Calculated properties

compound & space group & system & measured & method & remark & result \\
\hline
ordered AgBr$_{0.25}$Cl$_{0.75}$ & No. 215 & - & - & DFT-r2SCAN & - & volume per atom 27.7 Å^3/atom \\
HfNbCN & R3m & (11-20) surface, 8.0 Å film & - & DFT-PBE & - & ⟨d$_{NN}$⟩ 2.125 Å; z$_{max}$ − z$_{min}$ of the slab's atomic positions 6.389 Å; min. internuclear distance 2.062 Å \\
Ge$_{3}$Si$_{3}$P$_{4}$As$_{2}$ & - & nanosheet & - & DFT-r2SCAN & doubtful & ionization potential 5.75 eV \\
SnGeN2 & Ima2 & (010) surface, 11.5 Å film & - & HSE06@PBE & - & computed direct band gap 1.628 eV \\
rutile hafnium dioxide (100) surface & No. 136 & 4.9 Å film & bulk HfO2 (monoclinic, P21/c): smallest direct gap 5.61 eV (powder, 300 K, diffuse reflectance) & HSE06@PBE & - & computed direct band gap 6.007 eV \\
Hf$_{2}$CN & No. 164 & neutral point defect $\mathrm{V_{C}}$, 36-atom cell, from the pure elements & - & DFT-r2SCAN & - & formation enthalpy 1.29 eV \\
TiSi$_{3}$O$_{8}$ & No. 71 & point defect $\mathrm{N_{O}}$ (site 2 of 3), 1 in 24 & - & SevenNet-0 (machine-learned potential) & - & substitution energy E$_{sub}$ 4.75 eV \\
2H-WSSe & - & nanosheet, 3 layers & - & r²SCAN+D3(BJ) & doubtful & EA 3.43 eV \\